According to DFT-LDA, EuCd2P2 in P-3m1 has a volume of 21.2 Å³ per atom.
Experiment gives Mo (Im-3m) a volume of 15.59 Å³/atom (diffraction). According to RPBE, Mo in Im-3m has a volume of 16.0 Å³ per atom.
Experimentally, Cs2NaBiCl6 (Fm-3m) has a volume of 31.87 Å³/atom (298 K, diffraction). According to DFT (PBEsol), Cs2NaBiCl6 in Fm-3m has a volume of 31.6 Å³ per atom.
Experimentally, LaInO3 (Pnma) has a volume of 13.97 Å³/atom (295 K, diffraction). According to AM05, orthorhombic LaInO3 has a volume of 13.9 Å³ per atom.
Experiment gives BaIn2O4 (P21/c) a volume of 14.68 Å³/atom (diffraction). At the BLYP level, BaIn2O4 in P2_1/c shows a volume of 16.0 Å³ per atom.
In experiments on NbRh3 (Pm-3m), the volume is 14.43 Å³/atom (diffraction). At the optB86b-vdW level, NbRh3 in Pm-3m shows a volume of 14.5 Å³ per atom.
As measured, PbCrO4 (P21/c) has a volume of 14.62 Å³/atom (diffraction). At the RPBE level, PbCrO4 in P21/c (remark: it relaxed far from the starting structure) shows a volume of 17.6 Å³ per atom.
As measured, AlN (P63mc) has a volume of 10.43 Å³/atom (diffraction). At the optB88-vdW level, wurtzite AlN in P63mc shows a volume of 10.6 Å³ per atom.
When PrNi (Cmcm) is measured, the volume is 22.06 Å³/atom (diffraction). According to RPBE, PrNi in Cmcm has a volume of 23.5 Å³ per atom.
When UO2 (Fm-3m) is measured, the volume is 13.63 Å³/atom (diffraction). At the HSE06+D3 level, fluorite UO2 shows a volume of 13.3 Å³ per atom.
When AgCl (Fm-3m) is measured, the volume is 21.33 Å³/atom (diffraction). According to PET-MAD (a learned potential that was trained on r2SCAN), at its own relaxed structure and not DFT's, rock-salt AgCl in Fm-3m has a volume of 21.4 Å³ per atom.
At the r2SCAN-L level, Heusler Ni2HfAl in Fm-3m shows a volume of 13.9 Å³ per atom.
According to AM05, Pd2In3 in P-3m1 has a volume of 19.6 Å³ per atom.
Experimentally, BaTe (Fm-3m) has a volume of 42.62 Å³/atom (diffraction). At the DFT (PBE) level, rock-salt BaTe shows a volume of 44.1 Å³ per atom.
Experimentally, TiB2 (P6/mmm) has a volume of 8.59 Å³/atom (diffraction). At the MS2 level, AlB2-type TiB2 shows a volume of 8.5 Å³ per atom.
When LiI (Fm-3m) is measured, the volume is 27.00 Å³/atom (diffraction). At the revPBE level, LiI in Fm-3m shows a volume of 28.8 Å³ per atom.
Experimentally, URu2Si2 (I4/mmm) has a volume of 17.16 Å³/atom (diffraction). At the HSE06 hybrid DFT level, URu2Si2 in I4/mmm shows a volume of 16.4 Å³ per atom.
Measurements on Gd2O3 (Ia-3) find a volume of 15.70 Å³/atom (diffraction). At the vdW-DF-cx level, C-type Gd2O3 shows a volume of 15.6 Å³ per atom.
In the lab, CuAlSe2 (I-42d) shows a volume of 21.54 Å³/atom (diffraction). According to DFT (PBE), chalcopyrite CuAlSe2 in I-42d has a volume of 22.2 Å³ per atom.
When Te (P3121) is measured, the volume is 34.00 Å³/atom (diffraction). At the revPBE+D3 level, trigonal Te shows a volume of 30.9 Å³ per atom.
In experiments on NaBO2 (R-3c), the volume is 11.08 Å³/atom (diffraction). According to revPBE, NaBO2 in R-3c has a volume of 12.1 Å³ per atom.
As measured, NaH (Fm-3m) has a volume of 14.53 Å³/atom (diffraction). At the r2SCAN meta-GGA level, NaH in Fm-3m shows a volume of 13.8 Å³ per atom.
In experiments on MgS (Fm-3m), the volume is 17.61 Å³/atom (diffraction). According to r2SCANh, rock-salt MgS in Fm-3m has a volume of 17.6 Å³ per atom.
Experimentally, Zn2MoO4(TeO3) (P21) has a volume of 14.14 Å³/atom (293 K, diffraction). At the r2SCAN+D4 level, Zn2MoO4(TeO3) in P2_1 shows a volume of 13.9 Å³ per atom.
Experiment gives NdIr2 (Fd-3m) a volume of 18.33 Å³/atom (diffraction). According to LAK, C15 NdIr2 has a volume of 19.3 Å³ per atom.
Experimentally, BaTe4O9 (C2/c) has a volume of 16.88 Å³/atom (293 K, diffraction). According to HSE06+D3, BaTe4O9 in C2/c has a volume of 16.2 Å³ per atom.
As measured, PdSe (P42/mbc) has a volume of 19.50 Å³/atom (153 K, diffraction). At the LAK level, PdSe in P42/mbc shows a volume of 21.4 Å³ per atom.
When NbN (Fm-3m) is measured, the volume is 10.52 Å³/atom (diffraction). According to OFR2, NbN in Fm-3m has a volume of 10.7 Å³ per atom.
At the OFR2 level, Lu5Ge3 in P63/mcm shows a volume of 22.3 Å³ per atom.
At the r2SCAN+D4 level, MnPSe3 in R-3 shows a volume of 23.6 Å³ per atom.
According to rev-vdW-DF2, half-Heusler LiCdP has a volume of 18.8 Å³ per atom.
In experiments on SnSe (Fm-3m), the volume is 27.27 Å³/atom (diffraction). According to RPBE, orthorhombic SnSe in Pnma has a volume of 31.3 Å³ per atom.